Simulation summary

PET-OMat-S (machine-learned potential) predicts that L12 MnPt3 (+1.6% biaxial strain in the (110) plane) has a volume per atom of 15.4 Å3/atom. Experimentally, unstrained MnPt3 (Pm-3m) has a volume of 14.83 Å³/atom (diffraction). PET-MAD-S 1.6 (machine-learned potential) predicts that InAlAsSb (Pmm2) (-2.4% biaxial strain in the (100) plane) has a volume per atom of 27.8 Å3/atom. PET-OMat-S (machine-learned potential) predicts that Cu2P (Fm-3m, cubic) (remark: without LO-TO splitting) has a highest Γ-point phonon frequency of 276 cm-1. MACE-MPA-0 (machine-learned potential) predicts that K2NbRuO6 (P4/mmm) has an isotropic shear modulus μ (Hill approximation) of 85.60 GPa, a VRH Young's modulus of 218.0 GPa, a VRH Poisson's ratio of 0.273, a polycrystalline P-wave velocity of 7.598 km s⁻¹, a transverse elastic wave velocity in the polycrystal of 4.244 km s⁻¹ and an elastic Debye temperature θ_D of 600.3 K.